Calculated properties

orthorhombic Sb2S3 (#62) by PBE+D3(BJ) => atomic volume 23.4 A^3/atom [experimental value: volume 24.16 Å³/atom (diffraction)]
cubic ZnSb2 (#205) by LDA => atomic volume 23.4 A^3/atom
cubic SiGe7 (#215) by PBEsol => atomic volume 22.6 A^3/atom
orthorhombic Sn4SSe2Te (#47) by LDA => atomic volume 26.1 A^3/atom
trigonal Sn3Si5Ge4 (#157) by GFN1-xTB (tight binding) => atomic volume 25.3 A^3/atom
α-GeS by rev-vdW-DF2 => atomic volume 20.8 A^3/atom [experimental value: volume 20.54 Å³/atom (diffraction)]
orthorhombic Sc2AlInN4 (#65) by optB88-vdW => atomic volume 11.3 A^3/atom
monoclinic NbWGe2Si2 (#12) by r²SCAN => atomic volume 14.8 A^3/atom
AgZn3 (P-6m2) by MACE-MPA-0 (machine-learned potential) => atomic volume 15.8 A^3/atom
monoclinic Ir4Pd4Ge3Si5 (#6) by PBEsol => atomic volume 14.8 A^3/atom
zircon-type ZrSiO4 by SevenNet-0 (machine-learned potential) => atomic volume 11.3 A^3/atom [experimental value: volume 10.94 Å³/atom (diffraction)]
orthorhombic K4Li2AsP (#38) by PET-OMat-S (machine-learned potential) => atomic volume 30.1 A^3/atom
rhombohedral VF3 (#167) by PBEsol => atomic volume 12.6 A^3/atom [experimental value: volume 12.95 Å³/atom (diffraction)]
tetragonal PbSnTe2 (#123) by PBEsol => atomic volume 32.1 A^3/atom
monoclinic TlGaAl2 (#10) by PBEsol => atomic volume 20.0 A^3/atom
BiTaTe4 (Pmn21) by SevenNet-0 (machine-learned potential) (remark: doubtful: it relaxed to a cell whose proportions differ from the given one's by over 8%) => atomic volume 36.3 A^3/atom